DFT results

Q: What does r²SCAN give for Ba2AgTaO6 (space group I4/mmm)?
A: The formation energy is -2.44 eV/atom.

Task: estimate the r²SCAN+rVV10 result for BaMgSe2 (space group R-3m).
Answer: formation energy -1.82 eV/atom

Task: estimate the r²SCAN+U result for Ba3Fe4MoO12 (space group R3).
Answer: formation energy -2.21 eV/atom

Task: estimate the GGA-PBE result for Sc3Pt4Al (space group P6_3/mmc).
Answer: formation energy -0.91 eV/atom

Q: What does r²SCAN give for MgCo3Rh4 (space group Im-3m)?
A: The formation energy is -0.13 eV/atom.

Task: estimate the r²SCAN result for Lu2FeNi3Al2 (space group Pn-3m).
Answer: formation energy -0.38 eV/atom

Measurements on HfTiO4 (orthorhombic alpha-PbO2 type, disordered, Pbcn) find a formation enthalpy of -2034 kJ/mol, or -3.513 eV/atom (powder, 298 K, oxide-melt solution calorimetry with tabulated oxide enthalpies).
Q: What does r²SCAN give for ordered Hf0.5Ti0.5O2 (space group Cmmm)?
A: The formation energy is -3.53 eV/atom.

Task: estimate the r²SCAN+rVV10 result for BiCdO2Br (space group I4mm).
Answer: formation energy -1.27 eV/atom

Q: What does r²SCAN+D3 give for ZrTiBr4 (space group Pmn21)?
A: The formation energy is -1.40 eV/atom.

Task: estimate the r²SCAN+rVV10 result for HfIBr (space group Pnma).
Answer: formation energy -1.09 eV/atom

Task: estimate the r²SCAN result for Cu2ZrIn (space group Fm-3m).
Answer: formation energy -0.28 eV/atom

Task: estimate the r²SCAN+U result for CaCoO3 (space group P2_1/c).
Answer: formation energy -1.89 eV/atom